Simulation summary

* high-pressure clinoenstatite (MgSiO$_{3}$) (space group C2/c, no. 15): PET-MAD-S 1.6 (machine-learned potential) cell volume per atom 10 Å3/atom [experimental value: MgSiO3 (Pbca): volume 10.41 Å³/atom (diffraction)]
* rhombohedral InSe, -2% uniaxial strain along [1-100]: rev-vdW-DF2 (remark: doubtful: the gap is so narrow that the bands may be inverted) hole effective mass m$_{h}$* harmonically averaged over directions 0.089 m_e [experimental value: unstrained InSe (γ, R3m): hole mass 0.73 m_e (in the basal plane, photoluminescence)]